Relaxed structures from a DFT study of interstitial Pt in BeO (P63mc)

They can include metastable forms and reference structures, such as a clean host or a free molecule. Learned potentials proposed many of the starting structures, and made any amorphous part.

A periodic cell (Be52O52Pt, charge +2), relaxed in r2SCAN with forces of up to 0.43 eV/Å left:
105
Lattice="6.7271 6.991 0 -2.6908 9.3213 0 4.0363 2.3303 8.741" pbc="T T T"
Be 1.298 3.853 0.015
Be 0.045 6.21 0.025
Be 1.356 8.521 0.004
Be 4.069 8.454 0.027
Be -0.022 10.839 0.01
Be 5.382 10.841 0.033
Be 4.154 13.177 0.12
Be 2.739 10.727 0.156
Be 1.221 13.111 0.218
O 2.713 6.17 1.615
O 5.38 6.163 1.603
O -1.331 8.53 1.641
O 4.063 8.5 1.65
O 6.719 8.525 1.621
O 0.011 10.865 1.638
O 1.326 3.865 1.656
O 0.022 6.2 1.667
O 1.358 8.517 1.65
O 5.379 10.855 1.658
O 4.099 13.2 1.725
O 4.007 3.855 1.75
O 2.71 10.781 1.756
Be 2.721 7.74 2.14
Be -1.344 10.106 2.134
Be 2.653 3.076 2.227
Be 1.355 5.404 2.159
Be 4.053 5.416 2.192
Be 5.399 7.724 2.162
Be 0.013 7.76 2.152
Be 4.06 10.048 2.228
Be 1.34 10.085 2.186
Be 6.715 10.074 2.181
Be 2.721 12.387 2.211
Be 5.393 12.396 2.198
Be 4.036 14.737 2.167
O 1.338 5.441 3.83
O 4.027 5.423 3.832
O 2.723 7.741 3.781
O 5.395 7.748 3.814
O 8.072 7.811 3.75
O 1.346 10.13 3.81
O 6.719 10.107 3.827
O 5.372 12.414 3.841
O 3.989 14.738 3.768
O 2.672 3.107 3.851
O 0.026 7.772 3.862
O 4.054 10.076 3.863
O 2.689 12.421 3.853
Be 1.429 8.633 4.213
Be 6.675 13.176 4.203
Be 5.308 15.576 4.194
Be 2.719 6.191 4.257
Be 5.367 6.209 4.346
Be 6.717 8.559 4.32
Be -0.004 10.875 4.327
Be 4.015 13.21 4.346
Be 1.334 3.866 4.364
Be 4.03 3.864 4.364
Be 4.076 8.535 4.358
Be 2.71 10.884 4.368
Be 5.383 10.865 4.38
O 4.969 15.752 5.702
Be 1.226 7.159 5.799
O 1.648 8.604 5.867
O 4.006 3.887 6.022
O 5.247 6.223 6.011
O 2.55 6.284 6.014
O 4.138 8.579 6.018
O 6.692 8.623 5.995
O 8.071 10.847 6.025
O 2.715 10.899 6.02
O 5.395 10.923 6.032
O 4.015 13.23 6.014
O 6.751 13.213 6.019
O 6.735 17.831 5.98
Be 8.003 7.867 6.381
Be 2.703 3.057 6.54
Be 6.563 5.445 6.509
Be 5.41 7.772 6.546
Be 1.395 10.098 6.526
Be 4.007 5.406 6.573
Be 2.912 7.891 6.645
Be 4.067 10.136 6.554
Be 6.703 10.111 6.559
Be 2.678 12.426 6.55
Be 5.32 12.431 6.586
Be 8.091 12.251 6.676
Pt 6.196 15.034 6.99
O 8.173 7.538 8.09
O 3.997 5.409 8.194
O 6.653 5.403 8.244
O 2.758 7.75 8.222
O 5.402 7.737 8.203
O 6.749 10.042 8.209
O 9.42 10.01 8.182
O 4.064 10.08 8.209
O 8.089 12.339 8.237
O 2.686 12.4 8.197
O 5.404 12.416 8.225
O 8.119 17.016 8.19
Be 4.026 3.842 8.729
Be 6.683 8.515 8.736
Be 9.479 8.463 8.71
Be 2.714 10.854 8.729
O 6.911 14.599 8.694

A periodic cell (Be52O52Pt, charge +2), relaxed in r2SCAN with forces of up to 0.59 eV/Å left:
105
Lattice="6.7271 6.991 0 -2.6908 9.3213 0 4.0363 2.3303 8.741" pbc="T T T"
Be -0.003 6.154 0.02
Be 2.659 6.186 0.02
Be 1.326 8.519 0.011
Be 3.908 8.522 0.028
Be 2.728 10.875 0.034
Be 1.351 13.184 0.033
Be 4.019 13.203 0.018
Be 1.394 3.862 0.066
Be 5.319 10.892 0.086
Pt 0.559 1.243 0.537
O -1.464 8.764 1.561
O 1.319 3.881 1.71
O 4.019 3.896 1.688
O -0.033 6.24 1.668
O 2.659 6.21 1.672
O 5.32 6.262 1.655
O 3.978 8.55 1.663
O 1.315 8.553 1.662
O 2.712 10.895 1.681
O 5.352 10.926 1.692
O 4.018 13.27 1.665
O 0.07 10.888 1.75
Be 2.691 3.125 2.24
Be 4 5.446 2.199
Be 1.323 5.451 2.21
Be 0.059 7.748 2.212
Be 2.655 7.765 2.201
O 6.531 8.68 2.194
Be 1.397 10.098 2.219
Be 4.031 10.104 2.221
Be 2.682 12.449 2.203
Be 5.343 12.474 2.213
Be 3.958 14.822 2.178
Be 5.242 7.777 2.326
Be 6.655 10.229 2.364
Be -1.183 10.119 2.468
O 1.322 5.46 3.848
O -0.037 7.782 3.825
O 2.654 7.767 3.848
O 1.341 10.078 3.849
O 5.355 12.449 3.845
O 4.021 14.795 3.814
O 2.662 3.105 3.903
O 4.011 5.426 3.883
O 4.026 10.088 3.855
O 2.66 12.437 3.869
O 5.294 7.743 3.952
O 8.081 7.754 3.976
O 6.686 10.177 3.972
Be 4.002 3.876 4.334
Be 4.032 13.235 4.338
Be 1.298 3.93 4.395
Be 2.652 6.231 4.363
Be 5.376 6.215 4.381
Be 1.325 8.534 4.392
Be 3.984 8.541 4.425
Be 6.671 8.567 4.41
Be 0.022 10.846 4.406
Be 2.681 10.845 4.352
Be 5.33 10.908 4.426
Be 6.697 13.212 4.378
Be 5.359 15.511 4.429
O 2.676 6.207 6.036
O 5.405 6.206 6.038
O 1.325 8.514 6.037
O 2.661 10.817 5.969
O 7.99 10.895 6.011
O 4.052 13.226 5.957
O 6.716 13.209 6.027
O 6.695 17.773 6.01
O 3.974 3.88 6.147
O 4.007 8.518 6.061
O 6.7 8.539 6.065
O 5.318 10.886 6.064
O 5.362 15.497 6.056
Be 4.061 5.54 6.347
Be 9.124 9.902 6.408
Be 2.788 12.352 6.407
Be 1.329 10.057 6.542
Be 8.02 7.702 6.582
Be 2.664 7.764 6.587
Be 5.366 7.766 6.586
Be 4.015 10.057 6.557
Be 6.642 10.095 6.577
Be 5.385 12.433 6.561
Be 8.028 12.44 6.562
Be 4.042 14.726 6.574
Be 6.715 14.745 6.586
Be 3.43 4.05 7.623
O 3.084 12.203 7.928
O 9.127 10 8.027
O 6.737 5.394 8.232
O 2.674 7.732 8.236
O 5.364 7.695 8.24
O 8.034 7.717 8.229
O 4.057 9.992 8.216
O 6.651 10.065 8.224
O 5.484 12.413 8.226
O 8.093 12.402 8.222
O 6.732 14.747 8.236
O 8.055 17.084 8.19
O 4.009 5.362 8.266
Be 2.744 10.747 8.595
Be 9.358 8.518 8.732
Be 4.197 13.183 8.726

A periodic cell (Be52O52Pt, charge +1, net moment 1 μB), relaxed in r2SCAN with forces of up to 0.47 eV/Å left:
105
Lattice="6.7271 6.991 0 -2.6908 9.3213 0 4.0363 2.3303 8.741" pbc="T T T"
Be -1.341 8.545 0.009
Be 1.308 8.551 0.023
Be 0.034 10.862 0.015
Be 2.682 10.902 0.016
Be 5.388 10.879 0.017
Be 1.332 13.165 0.027
Be 4.049 13.17 0.03
Be 4.932 7.516 1.158
O 0.367 1.752 1.49
O 5.308 6.042 1.514
O 3.844 8.577 1.499
O 2.701 6.235 1.646
O 4.043 3.85 1.668
O 1.417 3.969 1.655
O 0 6.219 1.662
O 1.3 8.547 1.666
O -1.365 8.562 1.661
O 0.108 10.872 1.666
O 2.73 10.88 1.667
O 5.41 10.86 1.667
O 4.048 13.2 1.674
Be 6.832 10.217 2.146
Be 2.72 3.103 2.192
Be 3.989 5.366 2.208
Be 1.36 5.48 2.194
Be -0.026 7.762 2.197
Be 2.605 7.77 2.204
Be -1.192 10.108 2.158
Be 1.4 10.096 2.205
Be 4.053 10.093 2.195
Be 2.706 12.42 2.207
Be 5.39 12.431 2.199
Be 4.027 14.75 2.199
Pt 5.91 8.064 2.881
O 4.004 5.359 3.845
O -0.037 7.764 3.844
O 2.61 7.781 3.836
O 5.384 12.42 3.844
O 2.709 3.095 3.864
O 1.361 5.47 3.852
O 8.199 7.783 3.894
O 1.389 10.096 3.86
O 4.057 10.062 3.853
O 6.818 10.184 3.885
O 2.704 12.416 3.858
O 4.003 14.765 3.857
Be 4.04 3.847 4.396
Be 1.423 3.965 4.399
Be 2.705 6.238 4.381
Be 1.298 8.536 4.384
Be 0.107 10.884 4.407
Be 2.722 10.872 4.387
Be 5.388 10.878 4.395
Be 4.048 13.191 4.387
Be 6.722 13.21 4.377
Be 5.368 15.521 4.401
Be 5.305 6.057 4.535
O 5.011 7.551 4.463
Be 3.864 8.553 4.535
Be 7.104 8.754 4.563
O 2.703 6.231 6.027
O 1.314 8.534 6.033
O 2.693 10.88 6.026
O 5.377 10.869 6.033
O 4.055 13.181 6.03
O 6.725 13.206 6.022
O 5.366 15.518 6.039
O 4.02 3.856 6.069
O 9.433 8.544 6.074
O 6.777 8.572 6.057
O 8.094 10.889 6.067
O 5.389 6.079 6.157
O 3.924 8.611 6.165
Be 5.337 7.741 6.437
Be 1.379 10.073 6.546
Be 8.08 12.474 6.537
Be 2.69 3.097 6.562
Be 4.017 5.422 6.599
Be 8.071 7.725 6.577
Be 2.653 7.772 6.618
Be 4.019 10.123 6.614
Be 6.702 10.117 6.572
Be 2.711 12.415 6.553
Be 5.393 12.421 6.563
Be 4.046 14.71 6.612
Be 6.714 14.754 6.568
O 6.736 5.408 8.248
O 4.019 5.454 8.209
O 8.043 7.721 8.188
O 5.375 7.772 8.185
O 4.026 10.114 8.248
O 6.679 10.096 8.18
O 2.721 12.41 8.181
O 5.402 12.424 8.216
O 8.062 12.481 8.177
O 6.723 14.763 8.225
O 8.108 17.046 8.187
O 2.678 7.752 8.252
O 9.389 10.075 8.358
Be 9.435 8.325 8.618
Be 7.892 11.003 8.61
Be 4.154 3.94 8.69
Be 5.399 6.243 8.724
Be 4.039 8.541 8.737
Be 6.688 8.527 8.716

A periodic cell (Be52O52Pt, charge +1, net moment 1 μB), relaxed in r2SCAN with forces of up to 0.34 eV/Å left:
105
Lattice="6.7271 6.991 0 -2.6908 9.3213 0 4.0363 2.3303 8.741" pbc="T T T"
Be -0.033 1.594 0.015
Be 4.002 8.508 0.001
Be 1.524 3.797 0.074
Be 5.171 10.779 0.078
Pt 0.037 6.754 0.375
O 4.048 3.899 1.642
O 5.398 6.228 1.642
O -1.335 8.586 1.649
O 6.717 8.579 1.641
O 0.008 10.892 1.641
O 4.07 13.215 1.641
O 1.382 3.869 1.658
O 2.679 6.2 1.654
O 4.02 8.532 1.651
O 1.359 8.595 1.679
O 2.699 10.903 1.652
O 5.343 10.856 1.665
Be 2.727 3.099 2.204
Be 4.054 5.446 2.173
O 0.009 6.045 2.173
Be 2.679 7.764 2.189
Be 5.377 7.777 2.178
Be -1.339 10.137 2.182
Be 1.352 10.138 2.186
Be 4 10.075 2.206
Be 6.729 10.114 2.194
Be 2.703 12.457 2.174
Be 4.055 14.772 2.18
Be 1.411 5.371 2.32
Be 0.011 7.856 2.345
Be 5.324 12.375 2.312
O 2.703 3.106 3.836
O 4.052 5.446 3.816
O 2.683 7.77 3.843
O 5.387 7.781 3.829
O 8.075 7.789 3.822
O 1.339 10.123 3.818
O 4.025 10.087 3.842
O 6.738 10.116 3.816
O 2.687 12.456 3.812
O 4.052 14.769 3.825
O 1.407 5.402 3.936
O -0.004 7.815 3.915
O 5.319 12.408 3.927
Be 4.038 3.891 4.347
Be 5.397 6.211 4.322
Be 4.031 8.539 4.349
Be 6.745 8.569 4.334
Be 2.671 10.908 4.328
Be 1.363 3.868 4.402
Be 2.713 6.207 4.364
Be 1.341 8.587 4.368
Be 0.002 10.886 4.37
Be 5.388 10.871 4.37
Be 4.018 13.218 4.391
Be 6.728 13.198 4.373
Be 5.37 15.566 4.392
O 2.649 10.923 5.938
O 4.027 3.906 6.006
O 2.7 6.205 5.99
O 5.387 6.203 5.968
O 4.033 8.535 6.046
O 1.324 8.592 5.994
O 6.755 8.568 5.976
O 9.416 8.567 6.019
O 5.426 10.89 5.969
O 8.077 10.867 6.035
O 4.029 13.222 6.029
O 6.737 13.228 6.027
O 5.37 15.562 6.03
Be 2.592 7.766 6.419
Be 5.47 7.767 6.407
Be 4.028 10.193 6.413
Be 4.04 5.43 6.451
Be 1.346 10.138 6.526
Be 6.728 10.108 6.535
Be 8.057 12.419 6.538
Be 2.682 12.461 6.534
Be 5.392 12.451 6.536
Be 4.051 14.762 6.544
Be 6.717 14.781 6.546
Be 2.688 3.12 6.552
Be 8.088 7.79 6.552
O 4.017 10.615 7.906
Be 4.01 7.249 8.071
O 2.486 7.561 8.053
O 5.544 7.596 8.065
O 6.787 5.421 8.199
O 4.023 5.606 8.202
O 8.102 7.795 8.206
O 6.701 10.089 8.19
O 9.419 10.134 8.208
O 8.005 12.361 8.205
O 5.424 12.521 8.198
O 2.633 12.574 8.194
O 6.729 14.799 8.199
O 8.093 17.124 8.184
Be 6.748 8.549 8.737
Be 9.432 8.567 8.736
Be 2.642 11.03 8.675
Be 5.42 10.998 8.689
Be 4.06 13.222 8.732
Be 6.718 13.255 8.74
Be 5.419 15.559 8.736
Be 8.069 15.558 8.723

A periodic cell (Be52O52Pt), relaxed in r2SCAN with forces of up to 0.28 eV/Å left:
105
Lattice="6.7271 6.991 0 -2.6908 9.3213 0 4.0363 2.3303 8.741" pbc="T T T"
Be 0.087 1.641 0.027
Be -1.227 8.537 0.037
Be 1.381 8.538 0.011
Be 4.059 8.536 0.012
Be 0.005 10.828 0.01
Be 2.711 10.845 0.007
Be 4.026 13.183 0.015
Be 2.509 6.234 0.139
Be 5.759 6.415 0.095
Be 1.281 13.018 0.134
O 3.606 5.176 0.18
O 1.366 3.896 1.648
O -0.04 6.19 1.648
O 5.438 6.231 1.627
O 5.386 10.861 1.645
O -1.325 8.535 1.705
O 4.034 8.527 1.655
O 1.34 8.55 1.653
O 6.764 8.551 1.698
O -0.018 10.831 1.686
O 2.716 10.823 1.657
O 4.019 13.167 1.657
O 2.548 6.299 1.79
O 1.362 13.015 1.78
Be 3.979 5.39 1.919
Be 2.676 3.07 2.224
Be 1.304 5.438 2.24
Be 0.032 7.732 2.17
Be 2.668 7.793 2.238
Be 5.361 7.759 2.168
Be -1.341 10.074 2.202
Be 1.361 10.077 2.182
Be 4.052 10.07 2.188
Be 6.742 10.13 2.164
Be 2.705 12.353 2.237
Be 5.364 12.41 2.188
Be 4.021 14.706 2.17
O 2.666 3.101 3.836
O 4.016 5.42 3.799
O 0.032 7.709 3.801
O 5.326 7.739 3.778
O 1.369 10.064 3.813
O 4.056 10.075 3.842
O 6.717 10.134 3.796
O 5.373 12.419 3.845
O 3.988 14.693 3.78
O 1.325 5.403 3.873
O 2.677 7.774 3.871
O 2.696 12.375 3.872
O 8.043 7.727 3.983
Be 6.549 8.638 4.228
Be 5.379 15.304 4.228
Be 4.042 3.897 4.347
Be 2.694 6.189 4.349
Be 5.329 6.172 4.313
Be 0.101 10.91 4.336
Be 1.348 3.869 4.391
Be 1.342 8.525 4.383
Be 4.001 8.53 4.384
Be 2.714 10.842 4.39
Be 5.376 10.882 4.386
Be 4.013 13.151 4.383
Be 6.736 13.161 4.398
Be 7.645 7.502 5.589
O 6.499 8.561 5.822
O 5.286 15.302 5.821
O 0.326 11.039 5.879
O 4.093 3.937 6.02
O 2.686 6.2 6.024
O 5.381 6.21 5.994
O 1.315 8.536 6.026
O 3.977 8.529 6.025
O 8.088 10.847 6.032
O 2.774 10.851 6.032
O 5.41 10.864 6.029
O 4.03 13.138 6.022
O 6.731 13.18 6.035
Be 5.295 7.755 6.543
Be 3.988 14.664 6.545
Be 2.763 3.18 6.553
Be 4.045 5.454 6.551
Be 2.653 7.746 6.553
Be 6.755 10.042 6.567
Be 1.449 10.081 6.565
Be 4.078 10.081 6.567
Be 2.704 12.4 6.558
Be 5.394 12.402 6.57
Be 8.072 12.412 6.56
Be 6.686 14.764 6.564
Pt 8.543 8.025 7.324
O 6.698 5.342 8.189
O 4.071 5.479 8.213
O 2.659 7.746 8.202
O 5.301 7.778 8.181
O 4.095 10.086 8.225
O 6.736 10.079 8.231
O 2.715 12.406 8.233
O 5.394 12.408 8.225
O 8.08 12.413 8.208
O 6.706 14.725 8.226
O 9.543 10.24 8.263
O 8.262 17.081 8.271
Be 5.416 6.242 8.734
Be 3.989 8.526 8.737
Be 9.42 13.197 8.735

A periodic cell (Be52O52Pt, charge -1, net moment 1 μB), relaxed in r2SCAN with forces of up to 0.48 eV/Å left:
105
Lattice="6.7271 6.991 0 -2.6908 9.3213 0 4.0363 2.3303 8.741" pbc="T T T"
Be 0.077 1.624 0.015
Be 5.672 6.362 0.039
Be -1.249 8.538 0.025
Be 1.374 8.543 0.012
Be 4.058 8.525 0.002
Be 0.002 10.833 0.007
Be 2.714 10.841 0.007
Be 4.018 13.187 0.007
Be 2.527 6.233 0.162
Be 1.289 13.036 0.158
O 3.598 5.173 0.389
O -0.052 6.19 1.647
O 5.447 6.233 1.622
O 4.034 8.526 1.65
O 5.385 10.861 1.641
O 1.369 3.9 1.651
O -1.329 8.53 1.692
O 1.329 8.568 1.651
O 6.758 8.556 1.686
O -0.025 10.828 1.679
O 2.731 10.805 1.658
O 4.02 13.16 1.653
O 2.493 6.35 1.834
O 1.385 12.944 1.821
Be 3.971 5.384 1.948
Be 5.362 7.747 2.148
Be 2.681 3.061 2.231
Be 1.294 5.447 2.25
Be 0.029 7.736 2.161
Be -1.344 10.072 2.196
Be 1.357 10.084 2.18
Be 4.059 10.06 2.188
Be 6.746 10.131 2.154
Be 5.361 12.41 2.187
Be 4.013 14.708 2.152
Be 2.654 7.817 2.251
Be 2.72 12.328 2.254
O 2.657 3.111 3.833
O 4.013 5.418 3.796
O 0.035 7.706 3.789
O 5.315 7.73 3.755
O 1.378 10.063 3.801
O 4.064 10.072 3.843
O 6.716 10.134 3.782
O 5.374 12.415 3.846
O 3.977 14.682 3.761
O 1.317 5.405 3.884
O 8.047 7.727 3.932
O 2.676 7.786 3.885
O 2.707 12.368 3.89
Be 6.536 8.633 4.204
Be 5.37 15.294 4.208
Be 2.691 6.194 4.346
Be 5.33 6.172 4.309
Be 1.346 3.865 4.393
Be 4.041 3.893 4.362
Be 1.337 8.537 4.385
Be 4.006 8.529 4.389
Be 2.719 10.837 4.415
Be 0.14 10.934 4.373
Be 5.383 10.877 4.394
Be 4.018 13.15 4.392
Be 6.732 13.165 4.406
Be 7.71 7.539 5.521
O 6.462 8.566 5.765
O 0.489 11.127 5.848
O 5.277 15.27 5.771
O 4.106 3.979 6.026
O 2.684 6.207 6.021
O 5.379 6.216 5.989
O 1.315 8.543 6.022
O 3.98 8.524 6.03
O 2.823 10.836 6.045
O 5.431 10.861 6.033
O 8.097 10.851 6.028
O 4.034 13.141 6.028
O 6.735 13.186 6.039
Be 5.316 7.754 6.536
Be 2.703 12.398 6.547
Be 3.997 14.684 6.537
Be 2.772 3.143 6.553
Be 4.05 5.467 6.553
Be 2.65 7.754 6.552
Be 6.791 10.002 6.564
Be 1.422 10.106 6.567
Be 4.1 10.077 6.572
Be 5.4 12.4 6.566
Be 8.074 12.411 6.556
Be 6.668 14.805 6.562
Pt 8.38 7.952 7.367
O 6.704 5.351 8.194
O 4.07 5.479 8.218
O 2.659 7.748 8.203
O 5.308 7.781 8.187
O 4.091 10.084 8.23
O 6.724 10.094 8.241
O 2.715 12.408 8.223
O 5.393 12.412 8.22
O 8.084 12.409 8.205
O 6.712 14.713 8.236
O 9.534 10.226 8.251
O 8.245 17.08 8.257
Be 5.425 6.245 8.739
Be 3.992 8.525 8.736
Be 9.421 13.198 8.731

A periodic cell (Be52O52Pt, charge +1, net moment 1 μB), relaxed in r2SCAN with forces of up to 0.29 eV/Å left:
105
Lattice="6.7271 6.991 0 -2.6908 9.3213 0 4.0363 2.3303 8.741" pbc="T T T"
Be 1.299 3.874 0.011
Be 0.04 6.217 0.021
Be 1.35 8.526 0.002
Be 4.059 8.477 0.017
Be 5.375 10.852 0.016
Be 2.724 10.761 0.139
Be 4.128 13.193 0.111
Be 1.257 13.196 0.161
O 2.703 6.189 1.633
O 5.384 6.184 1.629
O -1.331 8.536 1.643
O 4.061 8.509 1.644
O 6.724 8.533 1.625
O 0.013 10.869 1.631
O 5.374 10.857 1.648
O 1.327 3.864 1.65
O 4.002 3.879 1.731
O 0.019 6.2 1.66
O 1.35 8.52 1.651
O 4.104 13.213 1.726
O 2.705 10.777 1.752
Be 2.715 7.743 2.141
Be -1.339 10.107 2.139
Be 2.667 3.083 2.209
Be 1.362 5.409 2.154
Be 4.046 5.429 2.195
Be 5.4 7.736 2.17
Be 0.01 7.754 2.164
Be 1.338 10.082 2.186
Be 4.054 10.051 2.222
Be 6.717 10.079 2.178
Be 2.712 12.395 2.18
Be 5.394 12.401 2.194
Be 4.038 14.746 2.174
O 2.684 3.09 3.843
O 1.365 5.41 3.797
O 4.03 5.426 3.839
O 2.734 7.739 3.774
O 5.401 7.748 3.821
O 8.079 7.801 3.754
O 1.345 10.114 3.811
O 6.722 10.096 3.826
O 2.688 12.414 3.837
O 5.37 12.398 3.825
O 3.997 14.734 3.776
O 0.026 7.752 3.859
O 4.052 10.072 3.858
Be 1.431 8.607 4.23
Be 6.701 13.126 4.233
Be 5.315 15.569 4.235
Be 2.71 6.192 4.265
Be 6.73 8.546 4.343
Be -0.004 10.859 4.34
Be 4.02 13.202 4.338
Be 1.348 3.848 4.354
Be 4.034 3.862 4.357
Be 5.372 6.205 4.359
Be 4.077 8.531 4.359
Be 2.704 10.877 4.365
Be 5.382 10.856 4.378
O 4.96 15.759 5.734
Be 1.168 7.159 5.907
O 1.687 8.606 5.85
O 6.808 13.001 5.9
O 4.01 3.88 6.017
O 5.249 6.212 6.02
O 2.556 6.277 6.015
O 4.146 8.57 6.018
O 6.7 8.615 6.008
O 8.096 10.796 6.017
O 2.707 10.895 6.02
O 5.38 10.896 6.029
O 4.016 13.216 6.001
O 6.737 17.817 5.996
Be 2.711 3.043 6.549
Be 8.009 7.841 6.478
Be 1.381 10.079 6.532
Be 2.683 12.424 6.548
Be 3.898 14.767 6.514
Be 3.999 5.407 6.569
Be 5.419 7.77 6.553
Be 2.913 7.88 6.627
Be 4.06 10.127 6.551
Be 6.701 10.099 6.561
Be 8.073 12.214 6.634
Be 5.35 12.423 6.561
Pt 6.238 14.936 6.929
O 3.997 5.418 8.193
O 6.651 5.435 8.241
O 8.068 7.727 8.201
O 2.745 7.763 8.215
O 5.39 7.755 8.206
O 9.427 10.044 8.192
O 4.049 10.088 8.205
O 6.732 10.077 8.21
O 2.69 12.412 8.195
O 5.397 12.414 8.218
O 8.079 12.359 8.219
O 8.094 17.037 8.196
Be 4.031 3.856 8.73
Be 6.723 8.526 8.735
Be 9.435 8.496 8.728
Be 2.702 10.862 8.731
Be 4.028 13.195 8.738
O 6.881 14.638 8.714

A periodic cell (Be52O52Pt, charge +2), relaxed in r2SCAN with forces of up to 0.22 eV/Å left:
105
Lattice="6.7271 6.991 0 -2.6908 9.3213 0 4.0363 2.3303 8.741" pbc="T T T"
Be -0.216 1.479 0.049
Be 2.728 6.153 0.016
Be -1.341 8.55 0.009
Be 1.388 8.508 0.001
Be 0.207 10.804 0.05
Be 1.534 13.22 0.021
Be 0.263 4.62 0.996
O 0.054 6.144 1.592
O 5.404 6.207 1.649
O 1.374 8.536 1.646
O -1.309 8.556 1.621
O 4.06 8.56 1.635
O 2.726 10.888 1.641
O 5.505 10.935 1.59
O 4.075 13.223 1.646
O 4.067 3.89 1.652
O 2.727 6.214 1.668
O 6.72 8.533 1.665
O 0.043 10.884 1.653
O 1.314 3.956 1.926
Be 2.734 3.119 2.218
Be 4.075 5.433 2.195
Be 5.376 7.748 2.199
Be 0.04 7.807 2.177
Be 2.727 7.783 2.185
Be -1.314 10.103 2.183
Be 1.386 10.099 2.204
Be 4.024 10.083 2.187
Be 2.713 12.435 2.189
Be 5.347 12.482 2.244
Be 4.058 14.776 2.18
Be 6.745 9.991 2.34
Be 1.495 5.515 2.373
O 2.714 3.103 3.847
O 4.048 5.44 3.826
O 0.034 7.768 3.793
O 2.723 7.789 3.821
O 5.396 7.774 3.822
O 8.095 7.778 3.809
O 1.373 10.106 3.829
O 4.065 10.114 3.812
O 2.715 12.435 3.817
O 5.411 12.432 3.826
O 4.071 14.764 3.807
O 1.369 5.477 3.919
O 6.722 10.07 3.903
Be 4.05 3.879 4.343
Be 5.404 6.215 4.315
Be 4.053 13.21 4.34
Be 5.424 15.552 4.324
Be 1.366 3.877 4.394
Be 2.721 6.254 4.375
Be 6.746 8.513 4.397
Be 1.377 8.559 4.357
Be 4.062 8.557 4.356
Be 0.021 10.876 4.371
Be 2.708 10.892 4.358
Be 5.395 10.878 4.391
Be 6.737 13.234 4.392
O 5.404 6.224 5.93
O 5.462 15.559 5.947
O 4.028 3.873 5.976
O 2.662 6.253 5.984
O 6.743 8.516 6.036
O 9.433 8.539 6.013
O 1.383 8.569 6.002
O 4.059 8.563 6.021
O 2.711 10.909 6.019
O 5.399 10.875 6.016
O 8.074 10.867 6.031
O 4.063 13.194 5.97
O 6.721 13.226 6.015
Be 3.941 5.408 6.415
Be 4.188 14.736 6.407
Be 2.682 3.083 6.536
Be 5.395 7.749 6.48
Be 2.703 7.786 6.506
Be 8.105 7.755 6.544
Be 1.367 10.119 6.533
Be 4.05 10.134 6.512
Be 6.732 10.071 6.55
Be 5.403 12.417 6.54
Be 8.038 12.422 6.526
Be 2.698 12.476 6.483
Be 6.784 14.776 6.545
O 3.508 5.255 8.094
O 4.577 14.582 8.087
O 5.342 7.704 8.232
O 8.095 7.725 8.207
O 2.737 7.768 8.195
O 6.703 10.017 8.206
O 9.345 10.004 8.197
O 4.032 10.153 8.18
O 5.429 12.334 8.197
O 7.94 12.387 8.184
O 2.689 12.648 8.19
O 6.882 14.771 8.206
O 8.111 17.125 8.202
Pt 5.392 5.527 8.3
Be 4.013 8.661 8.595
Be 9.411 8.511 8.74
Be 8.021 10.829 8.72
Be 6.712 13.207 8.727
Be 9.179 13.203 8.66
Be 8.137 15.57 8.739

A periodic cell (Be52O52Pt, charge +1, net moment 1 μB), relaxed in r2SCAN with forces of up to 0.39 eV/Å left:
105
Lattice="6.7271 6.991 0 -2.6908 9.3213 0 4.0363 2.3303 8.741" pbc="T T T"
Be -0.048 6.226 0.012
Be 1.317 8.57 0
Be -0.047 10.827 0.009
Be 2.685 10.835 0.008
Be 3.532 5.057 1.096
O 5.805 6.465 1.371
O 1.246 12.933 1.44
O 2.518 6.231 1.518
O 1.348 3.908 1.635
O 4.05 8.554 1.646
O 3.993 13.225 1.626
O -0.05 6.218 1.658
O -1.256 8.533 1.65
O 1.368 8.544 1.653
O 6.777 8.646 1.654
O -0.028 10.818 1.654
O 2.687 10.863 1.653
O 5.364 10.893 1.653
Be 5.463 7.896 2.148
Be 4.152 14.772 2.116
Be 2.628 3.016 2.187
Be 1.252 5.438 2.203
Be 0.032 7.767 2.196
Be 2.698 7.793 2.194
Be -1.348 10.088 2.189
Be 1.339 10.089 2.19
Be 4.026 10.113 2.185
Be 6.722 10.149 2.189
Be 2.65 12.423 2.165
Be 5.334 12.436 2.178
Pt 4.5 5.831 2.661
O 2.653 3.078 3.83
O 1.287 5.455 3.833
O -0.015 7.772 3.846
O 2.678 7.761 3.847
O 1.326 10.098 3.839
O 4.014 10.105 3.829
O 6.716 10.134 3.84
O 2.633 12.443 3.822
O 5.326 12.439 3.822
O 5.42 7.843 3.912
O 8.053 7.768 3.851
O 4.025 14.78 3.861
Be 1.328 3.906 4.367
O 3.815 5.353 4.391
Be 1.333 8.551 4.363
Be 4.02 8.566 4.387
Be 6.747 8.602 4.396
Be -0.023 10.859 4.373
Be 2.672 10.878 4.357
Be 5.351 10.888 4.361
Be 3.985 13.197 4.365
Be 6.667 13.204 4.364
Be 5.392 15.549 4.377
Be 3.968 3.799 4.482
Be 2.545 6.243 4.517
Be 5.481 6.323 4.577
O 1.322 8.547 5.996
O 4.005 8.55 6.028
O 9.375 8.526 6.039
O 2.678 10.867 6
O 5.353 10.879 6.006
O 8.054 10.897 6.005
O 3.993 13.193 6.008
O 6.676 13.193 6.005
O 5.359 15.531 6.042
O 4.014 3.807 6.112
O 5.388 6.247 6.116
O 2.583 6.263 6.141
O 6.724 8.564 6.063
Be 3.974 5.427 6.539
Be 8.044 7.753 6.534
Be 1.341 10.086 6.513
Be 4.016 10.101 6.546
Be 6.709 10.144 6.522
Be 5.341 12.425 6.544
Be 6.734 14.734 6.505
Be 2.648 3.108 6.555
Be 2.653 7.794 6.592
Be 5.341 7.801 6.57
Be 2.667 12.395 6.58
Be 8.013 12.434 6.592
Be 4.004 14.721 6.551
O 6.758 14.701 8.14
O 8.09 17.057 8.131
O 4.001 5.443 8.203
O 6.66 5.375 8.159
O 2.67 7.782 8.228
O 5.325 7.778 8.189
O 4.034 10.099 8.2
O 9.375 10.129 8.159
O 6.702 10.155 8.169
O 2.66 12.397 8.225
O 5.351 12.434 8.206
O 8.044 12.418 8.228
O 8.015 7.725 8.317
Be 9.512 8.598 8.613
Be 6.567 8.669 8.595
Be 5.383 15.257 8.568
Be 4.021 3.902 8.728
Be 5.326 6.201 8.709
Be 2.697 10.857 8.731
Be 8.064 10.887 8.737
Be 9.39 13.212 8.74
Be 8.057 15.533 8.716
